1. perovskite LaScO3: DFT (r2SCAN) lowest optical phonon frequency at Γ (imaginary shown as negative) 91.65 cm⁻¹, average high-frequency dielectric constant 4.629, isotropically averaged refractive index n(λ → ∞) 2.152; vs experiment: LaScO3 (Pnma): refractive index 2.15 (film, ellipsometry at 400 nm)
2. rhombohedral AlBP2 in R3m, #160, -1% [0001] uniaxial strain: DFT (r2SCAN) lowest optical phonon frequency at Γ (imaginary shown as negative) 142.7 cm⁻¹, average κL at 300 K 61.03 W/(m·K), phonon thermal conductivity perpendicular to the c-axis at 300 K 59.70 W/(m·K), κL along the c axis at 300 K 63.68 W/(m·K), isotropic average of the lattice thermal conductivity tensor at 300 K in the absence of isotopic disorder 61.83 W/(m·K)
3. monoclinic InGaAl2Sb2As2 in Cm, #8: hybrid DFT (HSE06) lowest optical phonon frequency at Γ (imaginary shown as negative) 44.08 cm⁻¹
4. orthorhombic AgPS in Pnma, #62, +1.2% (001) biaxial strain: DFT-PBEsol lowest optical phonon frequency at Γ (imaginary shown as negative) 18.95 cm⁻¹
5. monoclinic ordered Hg0.5Zn0.5Se in Cm, #8, under 4 GPa: DFT-PBEsol lowest optical phonon frequency at Γ (imaginary shown as negative) 12.50 cm⁻¹
6. Mg4RhAg in P4/mmm: hybrid DFT (HSE06) lowest optical phonon frequency at Γ (imaginary shown as negative) 63.18 cm⁻¹
7. L12 FePt3 in Pm-3m, #221: MEAM (force field) (remark: not the ground state) lowest optical phonon frequency at Γ (imaginary shown as negative) 122.8 cm⁻¹
8. MgMn2Au3 in P4/mmm: SevenNet-l3i5 (machine-learned potential) (remark: not the ground state; doubtful: it relaxed to a cell whose proportions differ from the given one's by over 8%) lowest optical phonon frequency at Γ (imaginary shown as negative) 37.45 cm⁻¹
9. tetragonal Sr2SeH2 in I4/mmm, #139: DFT-PBEsol lowest optical phonon frequency at Γ (imaginary shown as negative) 99.52 cm⁻¹, average high-frequency dielectric constant 5.226, isotropically averaged refractive index n(λ → ∞) 2.286, Δn (ne − no) 0.019
10. orthorhombic WTaRuNi in Pmmm, #47: DFT-PBEsol lowest optical phonon frequency at Γ (imaginary shown as negative) 101.6 cm⁻¹, EPC constant λ 0.486, electron mean free path at 300 K 6.068 nm
11. hexagonal Mn2N in P63/mmc, #194, under 2 GPa: DFT (LDA) lowest optical phonon frequency at Γ (imaginary shown as negative) 175.3 cm⁻¹
12. tetragonal Ca2PtSe in P4/mmm, #123: PET-MAD-S 1.6+D3(BJ) (machine-learned potential) lowest optical phonon frequency at Γ (imaginary shown as negative) 39.87 cm⁻¹
13. tetragonal Pd2AgGa in P4/mmm, #123: PET-OMat-S (machine-learned potential) lowest optical phonon frequency at Γ (imaginary shown as negative) 91.54 cm⁻¹
14. tetragonal BaScAu2 in P4/mmm, #123: DFT-PBEsol lowest optical phonon frequency at Γ (imaginary shown as negative) 61.05 cm⁻¹, basal-plane ρe-ph at 300 K 35.31 micro-ohm cm, phonon-induced electrical resistivity in the c direction at 300 K 33.93 micro-ohm cm, EPC constant λ 0.559, electron mean free path at 300 K 3.678 nm
15. tetragonal ScPt2Cu in I4/mmm, #139: DFT (r2SCAN) lowest optical phonon frequency at Γ (imaginary shown as negative) 109.0 cm⁻¹
16. rhombohedral In2Al3As2Sb3 in R3m, #160: DFT-PBEsol lowest optical phonon frequency at Γ (imaginary shown as negative) 32.89 cm⁻¹
17. stannite-type Cu2HgSiTe4: DFT-PBEsol lowest optical phonon frequency at Γ (imaginary shown as negative) 35.74 cm⁻¹
18. orthorhombic HfTaNiSi3 in Amm2, #38: DFT (r2SCAN) lowest optical phonon frequency at Γ (imaginary shown as negative) 122.6 cm⁻¹
19. In3GaAl2N6 in P3m1: DFT-PBEsol lowest optical phonon frequency at Γ (imaginary shown as negative) 53.40 cm⁻¹
20. orthorhombic PdNi2AgSn2 in Cmmm, #65: optB88-vdW lowest optical phonon frequency at Γ (imaginary shown as negative) 21.87 cm⁻¹
21. monoclinic Co2SbAsS2 in P21, #4: DFT-PBEsol lowest optical phonon frequency at Γ (imaginary shown as negative) 123.5 cm⁻¹
22. tetragonal NbAg3 in P4/nmm, #129: PET-OMat-S (machine-learned potential) lowest optical phonon frequency at Γ (imaginary shown as negative) 59.94 cm⁻¹
23. L10 CoPt in P4/mmm, +2% uniaxial strain along [001]: SevenNet-l3i5 (machine-learned potential) lowest optical phonon frequency at Γ (imaginary shown as negative) 125.1 cm⁻¹
24. rhombohedral LaTiP2 in R-3m, #166: PET-OMAD-S (machine-learned potential) lowest optical phonon frequency at Γ (imaginary shown as negative) 141.4 cm⁻¹